crystal & symmetry & case & theory & remark & result & experimental value \\
\hline
Al & - & - & SevenNet-0 (machine-learned potential) & - & volume 16.5 Å³ per atom & volume = 16.60 Å³/atom (diffraction) \\
SrCaGe & Pnma & (001) surface, 18.4 Å film & PBE+D3(BJ) & - & ionization potential 2.52 eV & - \\
Ta2Nb2TeSe7 & - & two-dimensional (2D) nanosheet & DFT-HSE06 & - & calculated band gap 0.00 eV & - \\
sellaite (MgF2) & - & (001) surface, d_slab = 6.0 Å & DFT-r2SCAN & - & electron affinity 1.51 eV & - \\
Co2NiSi6 & Immm & (100) surface, 5.6 Å film & DFT-PBEsol & - & work function 4.95 eV & - \\
rhombohedral LaAlO3 & R-3c & Zr_{La} center, 1 out of 8 & DFT-HSE06 & - & calculated widest gap near the Fermi level 3.566 eV; calculated gap between filled and empty levels 1.450 eV; net spin moment of the cell 1 μB; largest spin moment on one atom 0.395 μB & undoped LaAlO3 (perovskite, R-3c): band gap = 5.6 eV \\
orthorhombic MgSiAs2(010) surface & Pna2_1 & d_slab = 12.6 Å & DFT-PBE & - & ionization potential 5.31 eV & - \\
cubic MgAg2Al(110) surface & Fm-3m & d_slab = 4.6 Å & DFT-PBE & - & calculated band gap 0.00 eV & - \\
InGaAl2O6 & R3 & neutral Al-on-Ga antisite, 40-atom cell & DFT-PBEsol & - & calculated widest gap near the Fermi level 3.252 eV; calculated gap between filled and empty levels 3.252 eV & - \\
monoclinic Pb4SSeTe2 & C2/m & - & PET-OMAD-S (machine-learned potential) & - & volume 30.1 Å³ per atom & - \\
Rh(111) surface & - & d_slab = 6.5 Å & DFT-PBE & - & surface energy 1.99 J/m² & - \\
hexagonal Ni2Al5 & P6_3/mmc & Ag_{Ni} center (9-fold site), 1 out of 8 & SCAN & doubtful: it includes the strain energy of another functional's geometry & substitution energy 2.40 eV & - \\
monoclinic KSb(010) surface & P2_1/c & d_slab = 10.6 Å & PET-OMat-S (machine-learned potential) & - & surface energy 0.24 J/m² & - \\
hexagonal CsCoCl3 & P6_3/mmc & - & DFT-PBE & - & net moment 0.60 μB per atom & - \\
monoclinic ordered GeSe0.5Te0.5 & Cm & - & DFT-PBEsol & - & bulk modulus 47 GPa & GeSe0.5Te0.5 (alloy, R3m): bulk modulus = 43 GPa (synchrotron powder XRD in a diamond anvil cell) \\
MgZn2O3 & R3 & In substituting for Zn (site 2 of 2), 1 in 8 & DFT-r2SCAN & - & substitution energy 1.35 eV & - \\
cubic AlP & - & - & GW (G₀W₀@PBE) & - & calculated band gap 2.24 eV & band gap = 2.45 eV (300 K) \\
trigonal GaAlNP & P3m1 & - & DFT-PBEsol & doubtful & shear modulus (Hill average) 54.54 GPa; Young's modulus (Hill average) 140.5 GPa; elastic constant C11 170.6 GPa; elastic constant C12 76.03 GPa; elastic constant C13 61.09 GPa; elastic constant C33 267.9 GPa & - \\
orthorhombic PtNiGeSi & Pmn2_1 & - & DFT-PBEsol & - & energy of formation -0.53 eV per atom & - \\
orthorhombic ZrGeTe4 & Cmc2_1 & two-dimensional (2D) nanosheet, 2-layer & PET-OMat-S+D3(BJ) (machine-learned potential) & - & cleavage energy 0.55 J/m² & - \\
tetragonal ordered W0.5Mo0.5Si2(101) surface & P4/mmm & d_slab = 5.9 Å & DFT-PBEsol & - & surface energy 2.54 J/m² & - \\
trigonal BiBr3 & P-31m & - & PBE+D3(BJ) & - & lattice constant a 7.134 Å; lattice constant c 6.416 Å; density 5.269 g/cm³; mean distance to the nearest neighbour 2.889 Å; mean spacing of the layers 6.416 Å & BiBr3 (P21/c): density = 5720 kg/m³, or 5.72 g/cm³ (298 K) \\
trigonal Pb3CSe & P3m1 & two-dimensional (2D) nanosheet, 1L nanosheet & LDA (VWN) & - & density of states within about 0.2 eV of the Fermi level 0.439 states/eV per atom & - \\
orthorhombic MgGeN2 & Pna21 & (100) surface, 8.3 Å film & r²SCAN+D3(BJ)-ATM & - & ionization potential 5.01 eV & - \\